DFT results

trigonal MnSnCl6 (space group P312), on the lattice of MgSnCl6; PBEsol+U+SOC; maximum local spin moment 4.581 μB; largest orbital moment magnitude on any atom 0.001 μB
orthorhombic Y3GaO6 (space group Cmc2_1), +1.6% uniaxial strain along [100]; HSE06; unit-cell edge length a 8.972 angstrom; cell parameter along the b axis 11.04 angstrom; c 5.373 angstrom; D_calc 5.395 g/cm^3; average nearest-neighbour interatomic distance 2.030 angstrom; shortest Y–neighbor distance in the first coordination shell 2.193 angstrom; vs observed: Y3GaO6 (Cmc21): a = 8.843, b = 11.098, c = 5.398 Å (powder, 295 K, X-ray diffraction, on the paper's own axes)
trigonal Ba3FeSn2O9 (space group P-3m1); LAK; density of states within about 0.4 eV of the Fermi energy 0.138 states/eV per atom; spin polarization near the Fermi level 64.80 %; maximum local spin moment 3.637 μB
monoclinic Na2CdSiSeS3 (space group P2); PBEsol; E_form -0.87 eV atom⁻¹